orthorhombic P3Cl (Cmc21, no. 36) by DFT (LDA) -> lowest optical phonon at the zone centre (negative if imaginary) -116.5 cm⁻¹
ZrTa2C3 (Immm) by DFT-PBEsol -> density of states within about 0.2 eV of the Fermi level 0.289 states/eV per atom
orthorhombic K2CsI2Br (Immm, no. 71) by HSE06+BSE -> binding energy of the lowest direct exciton 0.783 eV, energy of the lowest bright exciton 4.014 eV, refractive index at 589 nm with excitons 1.854
monoclinic In3Se2S2 (C2/m, no. 12) by PET-OMat-S (machine-learned potential) -> bulk modulus 38 GPa
trigonal PtSeTe (P-3m1, no. 164), uniaxial strain ∥ [1-100]: -0.75% by DFT-r2SCAN -> density of states within about 0.2 eV of the Fermi level 0.355 states/eV per atom
tetragonal Cd2BaP2 (I4/mmm, no. 139) by PET-MAD-S 1.6 (machine-learned potential) -> formation energy -0.70 eV per atom
orthorhombic LaYCo (Immm, no. 71), uniaxial strain ∥ [100]: -0.8% by optB88-vdW -> density of states within about 0.2 eV of the Fermi level 0.929 states/eV per atom
rhombohedral Cr3N2 (R-3m, no. 166) by DFT-HSE06 -> volume 8.5 Å³ per atom
YPd2Sn (Fm-3m) by HSEsol -> calculated band gap 0.00 eV [observed: band gap = 0 eV (a metal, no gap)]
tetragonal CaPd2GeSi (I4mm, no. 107) by DFT-r2SCAN -> resistivity at 300 K 20.7 μΩ cm
orthorhombic Ga4PAsSb2 (Pmm2, no. 25) by DFT (LDA) -> lowest optical phonon at the zone centre (negative if imaginary) 53.62 cm⁻¹
cubic V3W5 (Im-3m, no. 229) by DFT-PBEsol -> bulk modulus 279 GPa
trigonal GaGeO3 (P-31m, no. 162), uniaxial strain ∥ [11-20]: -3.6% by DFT (LDA) -> energy relative to the unstrained cell 11.32 meV/atom, uniaxial stress, positive in tension -8.148 GPa
scheelite ScVO4, +1.5% equibiaxial strain in (001), other strain components zero by G0W0+BSE -> binding energy of the lowest direct exciton 0.806 eV, energy of the lowest bright exciton 3.508 eV, refractive index at 589 nm with excitons 2.410
hexagonal KAlSi (P63/mmc, no. 194) by DFT-PBEsol -> calculated smallest direct gap 0.827 eV
hexagonal SrTe (P63/mmc, no. 194), uniaxial strain ∥ [11-20]: -1.2% by vdW-DF-cx -> calculated smallest direct gap 2.086 eV [observed: unstrained SrTe (Fm-3m): smallest direct gap = 3.6 eV (optical spectroscopy)]
tetragonal Cr3FeAl4 (P4/mmm, no. 123) by DFT-PBEsol (remark: not the ground state) -> elastic constant C13 106.5 GPa, elastic constant C33 220.1 GPa, elastic constant C44 127.8 GPa, largest spin moment on one atom 2.439 μB, Poisson's ratio (Hill average) 0.231, longitudinal speed of sound in a polycrystal 7.202 km/s
In5As4Sb (Imm2) by DFT-HSE06 (remark: doubtful: it includes the strain energy of another functional's geometry) -> formation energy -0.33 eV per atom
Au3Al (Imm2) by DFT (LDA) -> calculated band gap 0.00 eV
Cs2GeCl5I (I4mm), -0.75% biaxial strain in the (110) plane by PET-OMAD-S (machine-learned potential) -> energy relative to the unstrained cell 0.224 meV/atom, mean in-plane stress, positive in tension -0.157 GPa
monoclinic NaLiCdO2 (C2/m, no. 12), under biaxial strain of +0.75% in the (001) plane by DFT-HSE06 (remark: without LO-TO splitting) -> highest zone-center phonon frequency 558 cm⁻¹
trigonal YSc3In2N6 (P3m1, no. 156) by HSEsol -> volume 12.0 Å³ per atom
trigonal ZrMo2O8 (P-3m1, no. 164) by HSE06+D3(BJ) -> volume 15.4 Å³ per atom [observed: ZrMo2O8 (C2/c): volume = 13.00 Å³/atom (diffraction)]
triclinic Zn4CdS3Te2 (P1, no. 1) by DFT-r2SCAN -> mean electron effective mass 0.15 electron masses
monoclinic YBi3O2S4 (Cm, no. 8) by DFT-PBEsol -> volume 20.6 Å³ per atom
monoclinic CsRb2Ir3Te6 (Cm, no. 8) by optB88-vdW (remark: doubtful) -> mean electron effective mass 0.26 electron masses
tetragonal LaRhNiP2 (I-4m2, no. 119) by MACE-MPA-0 (machine-learned potential) -> bulk modulus 117 GPa
MgMnSn (P4/nmm) by DFT-HSE06 -> volume 22.1 Å³ per atom
trigonal Ga2AlN3 (P3m1, no. 156), uniaxial strain ∥ [0001]: +1% by GLLB-SC -> calculated band gap 3.71 eV [observed: Ga2AlN3 (alloy, P63mc): band gap = 4.09 eV (film, photoluminescence peak)]
CsCl-type LaZn (Pm-3m, no. 221) by DFT-HSE06 -> volume 27.1 Å³ per atom [observed: volume = 26.37 Å³/atom (diffraction)]
KVBr6 (C2/m) by N12 -> volume 36.2 Å³ per atom
tetragonal Pt3RhCu2Al6 (I4mm, no. 107) by DFT-r2SCAN -> density of states within about 0.4 eV of the Fermi level 0.326 states/eV per atom, highest zone-centre vibration of the computed cell 345.3 cm⁻¹